First-principles data

Crystal  Space group  System  Theory  Remark  Result  expt.
SnGeSi2O8  Pmmm  -  DFT (PBEsol)  -  volume 9.3 Å³ per atom  -
ordered TlCl0.5Br0.5  No. 38  -  HSE06@PBE  -  calculated direct gap Eg,dir 2.605 eV  -
ordered W0.75Mo0.25  No. 166  -  LDA (VWN)  -  electronic density of states near the Fermi level (within about 0.2 eV) 0.503 states/eV per atom; mean magnitude of the group velocity on the Fermi surface 7.873 10⁵ m/s  -
PtNi3Si4  Pm  -  DFT-LDA  -  electronic density of states near the Fermi level (within about 0.2 eV) 0.285 states/eV per atom  -
WMo  Cmmm  -4.5% biaxial strain in the (001) plane  DFT (PBE)  -  electronic density of states near the Fermi level (within about 0.2 eV) 0.556 states/eV per atom; mean magnitude of the group velocity on the Fermi surface 7.778 10⁵ m/s; E_strain 115.2 meV/atom; ⟨σ∥⟩ (tension positive) -27.42 GPa  -
In2GaAlSb4  No. 115  under uniaxial strain of +1% in the [001] direction  DFT (r2SCAN)  -  a 4.478 Å; lattice constant c 12.85 Å; density 5.241 g/cm³; ⟨dNN⟩ 2.725 Å; minimum first-shell coordination distance d_min of Ga 2.692 Å; maximum first-shell Ga–neighbour separation r_max 2.692 Å  -
Ga2NP  No. 160  under uniaxial strain of -1.6% in the [0001] direction  MACE-MPA-0 (machine-learned potential)  -  volume 16.1 Å³ per atom  -
K2CoC2O6  Fdd2  -  DFT (r2SCAN)  -  highest spin moment of any atom 2.660 Bohr magnetons  -
LiTi3O4  Cmmm  at 20 GPa  DFT (r2SCAN)  -  a 5.835 Å; length of lattice vector b 8.035 Å; lattice constant c 2.861 Å; density 5.313 g/cm³; ⟨dNN⟩ 1.976 Å; minimum first-shell coordination distance d_min of O 1.903 Å  -
Ni2FeSi  No. 225  fixed Ru2FeSi cell  DFT (PBE)  -  softest optical mode frequency at q = 0 (negative if unstable) 85.60 cm⁻¹  -
Au2Cl3  No. 167  -  revPBE  doubtful: it includes the strain energy of another functional's geometry  formation energy 0.11 eV/atom  -
TiWMoAl  F-43m  -  DFT (PBE)  -  electronic density of states near the Fermi level (within about 0.2 eV) 1.069 states/eV per atom; mean magnitude of the group velocity on the Fermi surface 2.408 10⁵ m/s; G_Hill 40.83 GPa; Hill-averaged Young's modulus 114.4 GPa; c11 205.2 GPa; c12 186.3 GPa  -
Pb4SSeTe2  -  isolated sheet  rev-vdW-DF2  doubtful  length of lattice vector b 4.521 Å  -
WMo2Te6  No. 156  -  PBE0@PBE  -  calculated direct gap Eg,dir 2.172 eV  -
TaNb3C2N2  No. 6  -  DFT (PBEsol)  -  formation energy -0.84 eV/atom  -
ScSbTe3  No. 156  -  PBE+D3(BJ)  -  formation energy -0.45 eV/atom  -
PbS  -  isolated sheet  DFT (PBE)  -  ⟨dNN⟩ 2.693 Å; separation of the outermost nuclei along the surface normal 1.442 Å; a 3.939 Å; mean distance d_avg of the 3 nearest atoms from the Pb site 2.693 Å  -
TiB  Pnma  +2% biaxial strain in the (001) plane, other dimensions held  DFT (PBEsol)  -  electronic density of states near the Fermi level (within about 0.2 eV) 0.515 states/eV per atom; E_strain 12.85 meV/atom; ⟨σ∥⟩ (tension positive) 10.73 GPa  -
CsCuO  No. 63  -  DFT (PBEsol)  -  volume 25.4 Å³ per atom  volume = 25.60 Å³/atom (diffraction)
MnFePd  No. 107  fixed MnFeNi cell  vdW-DF-cx  -  magnetic moment 0.00 μB/atom  -
IrHf2VO8  No. 35  -  DFT-LDA  -  formation energy -2.90 eV/atom  -
GeScSb3S7  No. 156  -  rVV10  -  volume 23.7 Å³ per atom  -
Bi2S3  -  isolated sheet, fixed Bi2Se3 cell  HSE06@PBE  -  calculated direct gap Eg,dir 1.913 eV  -
CdZn11  No. 25  -  SevenNet-0 (machine-learned potential)  -  bulk modulus 66 GPa  -